Calculated properties

crystal & symmetry & system & measured & theory & remark & result \\
\hline
antiperovskite BiSr$_3$N & - & - & - & r2SCAN & - & electronic permittivity by r2SCAN 9.27 \\
PdLi$_3$HF$_2$ & R3m, No. 160 & - & - & r2SCAN & - & resistivity at 300 K of a square wire 8 nm wide in r2SCAN 38.3 μΩ cm \\
LaTlO$_2$ & R$\bar{3}$m, No. 166 & - & - & HSE06 & - & electronic permittivity 5.49; lowest optical vibration -58 cm⁻¹; top vibration frequency 437 cm⁻¹ \\
delafossite CuLaO$_2$ & - & element: Cu & highest zone-centre phonon = 652 cm⁻¹ (3-layer polytype, powder, Raman) & PBEsol, harmonic & - & lowest optical phonon at Γ (negative if imaginary) by PBEsol 114 cm⁻¹; highest phonon at Γ without the LO shift by PBEsol 649 cm⁻¹; lowest phonon among the waves that double the cell (negative if imaginary) by PBEsol 20 cm⁻¹; most imaginary phonon (negative, or 0 if there is none) by PBEsol 0 cm⁻¹; top of the phonon spectrum by PBEsol 706 cm⁻¹; mean phonon frequency by PBEsol 268 cm⁻¹ \\
CuLiSb & F$\bar{4}$3m, No. 216 & wavelength: 555, thickness: 10 & - & PBEsol, from the optical spectrum & - & plasma energy of the free electrons 6.70 eV \\
L12 In$_3$Sc & - & - & - & r2SCAN & - & resistivity at 300 K of a square wire 8 nm wide in r2SCAN 30.8 μΩ cm \\
NaBe2(BO3)F2 & R-3c & - & - & r2SCAN+rVV10 & - & net magnetic moment 0.0 μB per atom \\
Bi$_2$SrLiI & P4/nmm, No. 129 & - & - & r2SCAN+rVV10 & - & density 6.92 g/cm³; energy above competing phases 17 meV/atom; cohesive energy 3.00 eV/atom; states at Fermi level 0.29 per eV per atom \\
La3O2NSe & R3m & - & - & r2SCAN & - & theoretical least direct gap 2.66 eV \\
InTh$_3$ & Pm$\bar{3}$m, No. 221 & - & - & r2SCAN & - & density 11.06 g/cm³; energy above competing phases -12 meV/atom; cohesive energy 5.28 eV/atom; states at Fermi level 0.97 per eV per atom \\
Y2HgZn3 & P6/mmm & - & - & PBE & - & formation energy -0.4 eV per atom \\
Pt$_2$PdMg$_2$Na & P4/mmm, No. 123 & compare: mixture & - & PBEsol against the same mixture & - & energy in PBEsol above the mixture of its competing phases 71 meV per atom \\
CuCa$_2$ & I4/mmm, No. 139 & - & - & r2SCAN & - & net magnetic moment 0.0 μB per atom \\
PbSrI$_4$ & P2/c, No. 13 & - & - & HSE06 & - & theoretical band gap 3.5 eV \\
Ga$_5$Hg$_3$Ac$_2$ & P$\bar{4}$m2, No. 115 & - & - & r2SCAN & - & volume 23 Å³ per atom \\
Zn$_2$Rh$_3$Y & Cmmm, No. 65 & - & - & r2SCAN & the magnetic order is undecided & largest atomic moment 0.28 μB; magnetisation 0.09 T; size of the spin polarisation at Fermi level 33 %; lead of parallel spins over the best other order 2 meV per magnetic atom \\
BaP$_8$ & C2/m, No. 12 & - & - & r2SCAN & - & volume 23 Å³ per atom \\
Cs2BiInBr6 & I4/m & - & - & r2SCAN+rVV10 & - & volume 39 Å³ per atom \\
FeLi$_3$O$_4$ & Cmmm, No. 65 & - & - & a learned potential, Reuss's bound at 300 K, on a structure that the potential relaxed and DFT didn't & - & Reuss bulk modulus at 300 K by a learned potential 99.5 GPa \\
AlLi$_3$F$_6$ & R$\bar{3}$c, No. 167 & - & - & r2SCAN & - & electronic permittivity 1.75 \\
CaKSb & P4/nmm, No. 129 & - & - & r2SCAN+rVV10 & - & formation energy -1.0 eV per atom \\
Be$_4$NiTi & F$\bar{4}$3m, No. 216 & - & - & r2SCAN & - & largest atomic moment 0.84 μB; magnetisation 0.40 T; size of the spin polarisation at Fermi level 74 %; lead of parallel spins over the best other order 140 meV per magnetic atom \\
Pt$_4$B & R3c, No. 161 & - & - & time-dependent r2SCAN & - & main peak of electron energy loss by TDDFT 31.9 eV \\
Rh$_2$HfCa & Fm$\bar{3}$m, No. 225 & - & - & r2SCAN, from the optical spectrum & - & plasma energy of the free electrons 4.89 eV \\